Computed values

| formula | symmetry | case | method | remark | result | experimental value |
|---|---|---|---|---|---|---|
| 2H-ZnS | - | - | MACE-MPA-0 (machine-learned potential) | - | bulk modulus 68 GPa | bulk modulus 76 GPa (single crystal) |
| Cs₂SiF₆ | Fm3̄m | using the Cs₂GeF₆ cell parameters | BLYP | - | calculated smallest direct gap 7.190 eV | - |
| AlTaO₄ | Cmc2₁ | - | GGA-PBE | doubtful: it includes the strain energy of another functional's geometry | formation energy -2.66 eV per atom | - |
| HfTi₃Si₄ | Pm | under biaxial strain of +3% in the (001) plane | GGA-PBEsol | - | density of states within about 0.2 eV of the Fermi level 0.314 states/eV per atom; energy relative to the unstrained cell 22.95 meV/atom; mean in-plane stress, positive in tension 7.972 GPa | - |
| ZnSiCl6 | P3 | - | r²SCAN | - | energy relative to the R-3 order 7.084 meV/atom | - |
| InHF₂ | P4/mmm | - | GGA-PBE | - | lowest optical phonon at the zone centre (negative if imaginary) 50.85 cm⁻¹; mean electronic relative permittivity 2.786 | - |
| TiS2 | P42/nmc | at 4 GPa | GFN1-xTB (tight binding) | doubtful | density of states at the Fermi level 2.001 states/eV per atom | - |
| TaVNb₂S₈ | - | 2D sheet | WC | - | density of states within about 0.2 eV of the Fermi level 0.570 states/eV per atom; largest spin moment on one atom 1.058 μB | - |
| GaAlNSb | Pmm2 | - | MS2 | - | density of states within about 0.2 eV of the Fermi level 0.237 states/eV per atom; mean Fermi velocity 8.653 10⁵ m/s | - |
| SnSi₄ | Cm | under biaxial strain of +1% in the (010) plane, other dimensions fixed | WC | - | energy relative to the unstrained cell 2.692 meV/atom; mean in-plane stress, positive in tension 1.842 GPa | - |
| Ga₂AlN₂As | P3m1 | - | PET-OMat-S (machine-learned potential) | - | shear modulus (Hill average) 56.61 GPa; Young's modulus (Hill average) 144.2 GPa; elastic constant C11 174.5 GPa; elastic constant C12 69.38 GPa; elastic constant C13 56.62 GPa; elastic constant C33 247.1 GPa | - |
| Na2CoRe2O8 | P-1 | - | PBE+U | - | largest spin moment on one atom 2.520 μB | - |
| monoclinic HfO2 | P21/c | at 6 GPa | GGA-PBEsol | doubtful | hole mass (harmonic mean over directions) 2.068 m_e | - |
| CdAl₂SiO₆ | P3̄m1 | - | HSE06@PBE | - | calculated smallest direct gap 2.124 eV | - |
| Y₆ScInN₈ | P2/m | under biaxial strain of -0.5% in the (001) plane | PBE+rVV10L | - | calculated smallest direct gap 0.500 eV | - |
| MnFe₂Ni₉ | P3̄m1 | -1.5% uniaxial deformation along [112̄0] | GGA-PBEsol | - | mean transverse strain 0.406 % | - |
| B₄AlSb₅ | Imm2 | - | PET-OMAD-S (machine-learned potential) | - | volume 19.7 Å³ per atom | - |
| WC-type NbN | - | - | GGA-PBEsol | - | volume 10.6 Å³ per atom | volume 10.44 Å³/atom (diffraction) |
| alpha-FeSO₄ | Cmcm | +1.2% uniaxial deformation along [100] | LDA+U | - | magnetic moment 0.67 μB per atom | - |
| Ge₃C | P4̄m2 | - | r²SCAN | - | density of states within about 0.2 eV of the Fermi level 0.079 states/eV per atom | - |
| CoMnO3 | R-3 | +3% uniaxial strain along [0001] | AM05 | - | calculated band gap 0.00 eV | - |
| TaVO4 | Cmmm | - | r2SCAN+rVV10 | - | magnetic moment 0.33 μB per atom | - |
| Al₂Se₂Te | - | 2D sheet | GGA-PBE | - | mean distance to the nearest neighbour 2.617 Å; height between the outermost atoms 6.217 Å; lattice constant a 3.786 Å; mean distance from the Al site to its 6 nearest neighbours 2.689 Å | - |
| BaHF | F4̄3m | - | GGA-PBEsol | - | electron effective mass 1.64 electron masses | - |